Calculated properties

Pb2STe in Pmm2, +3% biaxial strain in the (100) plane; PBE; hole mass (harmonic mean over directions) 0.145 m_e
NbC2 in P6/mmm, No. 191, fixed NbB2 cell; WC; density of states within about 0.2 eV of the Fermi level 0.507 states/eV per atom; mean Fermi velocity 7.625 10⁵ m/s
chalcopyrite LiGaTe2; PBE; hole mass (harmonic mean over directions) 0.339 m_e
GaAl3O6 in R3, No. 146, biaxial ε_∥ = +1.2%, (0001) plane; PBE; computed band gap 4.28 eV; vs experiment: GaAl3O6 (alloy, R-3c): band gap = 7.88 eV (film, XPS energy-loss onset)
fcc Zr; EAM (force field); volume 23.3 Å³ per atom; vs experiment: Zr (Im-3m): volume = 23.72 Å³/atom (diffraction)
ZnMnF4 in P4/mmm; PBEsol+U; computed band gap 2.46 eV
6R-PbI2 in R-3m, No. 166; r2SCAN+rVV10 (remark: without LO-TO splitting); highest zone-center phonon 114 cm⁻¹; vs experiment: PbI2 (layered hexagonal, P-3m1): highest zone-centre phonon = 94.1 cm⁻¹ (film, 300 K, Raman)
HfZrGe2O8 in P422, +2.4% biaxial strain in the (001) plane, other dimensions held; PBEsol; mean in-plane stress, positive in tension 11.72 GPa
HfNb3S8 in C2/m, No. 12; PBE; density of states within about 0.4 eV of the Fermi level 0.456 states/eV per atom
Ta3AlC2 MAX phase, biaxial ε_∥ = +2%, (0001) plane; PBE; density of states within about 0.4 eV of the Fermi level 0.268 states/eV per atom; energy relative to the unstrained cell 15.00 meV/atom; mean in-plane stress, positive in tension 8.111 GPa
CoRh4Al5 in P4/m, No. 83, P = 20 GPa; PBEsol; density of states within about 0.2 eV of the Fermi level 0.255 states/eV per atom
cubic BaTiO3 in Pm-3m, -1% biaxial strain in the (001) plane; GW (G0W0@PBE); computed band gap 3.02 eV; vs experiment: unstrained BaTiO3 (Pm-3m): band gap = 3.41 eV (thermal gap from high-temperature equilibrium conductivity (above 600 C), conductivity minimum vs PO2)